InAgCa2 (Fm-3m) by DFT (r2SCAN) -> formation energy -0.42 eV atom⁻¹
β-BaO2H2 by r²SCAN+rVV10 -> formation energy -1.99 eV atom⁻¹ [lab value: formation enthalpy -946.5 kJ/mol]
Sr6YRh(BO3)6 (R-3) by hybrid DFT (HSE06) -> formation energy -2.83 eV atom⁻¹
ReCs3O4 (I-42m) by rev-vdW-DF2 -> formation energy -1.79 eV atom⁻¹
SrZn2O3 (Immm) by r²SCAN0 -> formation energy -2.10 eV atom⁻¹
In2Ag5Cl12 (C2/m) by HSEsol -> formation energy -0.81 eV atom⁻¹
YZrNi2P2 (P63/mmc) by DFT (r2SCAN) -> formation energy -1.31 eV atom⁻¹
BeHg2MgO4 (I-42m) by DFT (r2SCAN) -> formation energy -1.49 eV atom⁻¹
ZrTi3As4 (P3m1) by DFT (r2SCAN) -> formation energy -1.12 eV atom⁻¹
Zn2RhSc3 (P-3m1) by DFT (r2SCAN) -> formation energy -0.63 eV atom⁻¹
Al3PtPd3Si (R3) by DFT (r2SCAN) -> formation energy -0.87 eV atom⁻¹
Fe15Cr2Sm2 (R-3m) by DFT (r2SCAN) -> formation energy 0.11 eV atom⁻¹
Ni4CuAl3 (P4/mmm) by DFT (r2SCAN) -> formation energy -0.51 eV atom⁻¹
phenacite-type Ge3N4 by r²SCAN+rVV10 -> formation energy -0.23 eV atom⁻¹ [lab value: Ge3N4 (phase not stated): formation enthalpy -65.3 kJ/mol (298 K)]
Sc3Pd5 (Cmcm) by DFT (r2SCAN) -> formation energy -0.92 eV atom⁻¹
ReSr2LiO6 (I4/m) by r²SCAN+rVV10 -> formation energy -2.63 eV atom⁻¹